Computed values

ceria (cerium(IV) oxide) | HSE06+D3 | calculated minimum direct band gap: 3.87 eV [lab value: smallest direct gap 3.27 eV (cubic fluorite, powder, UV-vis absorption)]
CsDyZnTe3 (space group Cmcm), on the r2SCAN+rVV10 structure | HISS (remark: 4f levels left out) | calculated minimum direct band gap: 2.36 eV [lab value: band gap 2.12 eV (approximate value)]
nickel tantalate (space group P4₂/mnm), structure optimized with r2SCAN+U | HISS | calculated minimum direct band gap: 5.29 eV
cubic vacancy-ordered double perovskite rubidium hexaiodotellurate(IV), geometry from r2SCAN plus rVV10 nonlocal correlation | QSGW | calculated minimum direct band gap: 3.12 eV
CeRu4Sb12 (space group Im-3) | revPBE+D3 | calculated minimum direct band gap: 0.19 eV [lab value: optical gap 0.05 eV (charge hybridization gap, metallic conduction, low temperature, optical conductivity)]
scheelite-type strontium tungsten oxide | HSE06 | calculated minimum direct band gap: 6.17 eV
lutetium(III) nitride (space group Fm3̄m) | PBE0 | calculated minimum direct band gap: 2.28 eV [lab value: smallest direct gap 1.55 eV (optical absorption edge)]
B1 strontium monotelluride, geometry from r2SCAN plus rVV10 nonlocal correlation | B3LYP | calculated minimum direct band gap: 3.77 eV [lab value: smallest direct gap 3.6 eV (optical spectroscopy)]